Computed values

| Formula | Symmetry | Case | Theory | Remark | Highest optical phonon frequency at Γ [1/cm] | experimental value |
|---|---|---|---|---|---|---|
| PtS2 | P-3m1 | (0001) plane strained biaxially by +1.6% | r2SCAN+D3(BJ)-ATM | doubtful: it relaxed to a cell whose proportions differ from the given one's by over 8%; without LO-TO splitting | 337 | PtS2 (P-3m1): highest zone-centre phonon = 343 cm⁻¹ (film, Raman) |